DFT results

Mg1 S4 Zn3 (No. 215), -1.5% biaxial strain parallel to (001) / DFT (r2SCAN) / density: 3.612 g/cm³ / mean distance to the nearest neighbour: 2.343 Å / shortest distance from S to its first shell of neighbours: 2.333 Å / longest distance from S to its first shell of neighbours: 2.409 Å / strain normal to the (001) plane: 1.827 %
Hg1 Pb1 S1 Se1 (No. 156) / MVS / hole mass (harmonic mean over directions): 0.826 m_e
Cd1 Pb1 Sb4 Sn2 (No. 82), -0.8% biaxial strain parallel to (001) / rev-vdW-DF2 / density of states within about 0.2 eV of the Fermi level: 0.420 states/eV per atom
D022 VPt3 (I4/mmm), -0.75% uniaxial strain along [110] / WC / net magnetic moment: 0.13 μB per atom [lab value: unstrained VPt3 (I4/mmm): saturation moment per atom = 0.025 μB (4.2 K, high-field magnetization to 150 kOe)]
C2 Ta1 Ti3 (No. 194) / r2SCAN+SOC / formation energy: -0.71 eV per atom
C3 Si2 Zr1 (No. 44), -2.4% biaxial strain parallel to (100) / B3LYP / theoretical band gap: 1.54 eV
Al1 Ta1 Zn1 (No. 129), constrained to the TaAuAl lattice / DFT-PBEsol / resistivity at 300 K: 25.5 μΩ cm
Bi1 Br3 Cl3 Li2 Rb1 (No. 1) / r2SCAN+D4 (remark: doubtful: it includes the strain energy of another functional's geometry) / formation energy: -1.70 eV per atom
Au2 Sb1 Sn1 (No. 166), -0.75% biaxial strain parallel to (11-20) / HSE12s / volume: 23.0 Å³ per atom
BiInO3 (Pna21), +2.4% biaxial strain in the (001) plane / DD-r2SCANH / theoretical band gap: 4.62 eV
Cs2SrHgCl6 (Fm-3m) / PET-MAD-S 1.6+D3(BJ) (machine-learned potential) / formation energy: -2.09 eV per atom
Ga1 S6 Sb2 Sc1 (No. 6) / DD-RSH-CAM / theoretical smallest direct gap: 1.697 eV
Al2 S2 Se2 Zn1 (No. 3) / PBEsol+D3 / mean electron effective mass: 0.29 electron masses
Bi1 F6 Sc1 (No. 148) / DFT-PBEsol (remark: doubtful) / hole mass (harmonic mean over directions): 0.861 m_e
Nb1 S8 Ta2 V1 (No. 25) / rVV10 / formation energy: -1.11 eV per atom
Al1 Ga5 N6 (No. 156) / DFT-PBEsol / static dielectric constant: 10.1
In4 P3 Te1 (No. 221) / DFT-PBEsol / formation energy: -0.02 eV per atom
Al1 Si1 Te3 (No. 162), constrained to the InSiTe3 lattice / HISS+SOC / theoretical smallest direct gap: 1.936 eV
BaCaO4 (Cmmm) / DFT (r2SCAN) / volume: 14.6 Å³ per atom
Hf2 In1 N1 (No. 194), +2% biaxial strain parallel to (11-20) / PET-MAD-S 1.6 (machine-learned potential) (remark: without LO-TO splitting) / highest zone-center phonon frequency: 527 cm⁻¹
Pd2 Sb1 Sc1 (No. 139) / DFT (r2SCAN) / formation energy: -0.88 eV per atom
F5 V1 (No. 85), at 1.5 GPa / HSE06+D3 / change in volume: -11.40 %
Ac1 Lu1 O2 Se1 (No. 12) / MACE-MPA-0+D3(BJ) (machine-learned potential) / formation energy: -3.18 eV per atom
Cs3SO4Cl (P-43m) / MN15-L / theoretical band gap: 2.80 eV
YTeBr (Pmmn), +2% biaxial strain in the (001) plane / HSE06+D3 / theoretical smallest direct gap: 2.410 eV / energy relative to the unstrained cell: 7.048 meV/atom / mean in-plane stress, positive in tension: 1.568 GPa
LiC2HO2 (No. 2), +3% strain applied along the [100] axis / r2SCAN+D3(BJ) / mean electronic relative permittivity: 2.626 / long-wavelength refractive index (mean over directions): 1.621
CaCuO2 (P4/mmm), -1% uniaxial strain along [100] / SevenNet-0 (machine-learned potential) / energy relative to the unstrained cell: 0.723 meV/atom / uniaxial stress, positive in tension: -1.947 GPa
Cd1 Te2 Zn1 (No. 160), [1-100], [0001] shear strain component = +2.25% / DFT (r2SCAN) / energy relative to the unstrained cell: 0.741 meV/atom / shear stress: 0.351 GPa
Au1 Na3 Se2 (No. 167) / PET-OMat-S (machine-learned potential) / formation energy: -0.90 eV per atom
As1 Ga4 P2 Sb1 (No. 111) / PET-OMAD-S (machine-learned potential) / formation energy: -0.27 eV per atom
SnSe2 (I-42d), -3% uniaxial strain along [110] / hybrid DFT (HSE06) / mean transverse strain: 0.647 %
Ag2 Al2 S1 Te3 (No. 5) / DFT-PBEsol / bulk modulus: 54 GPa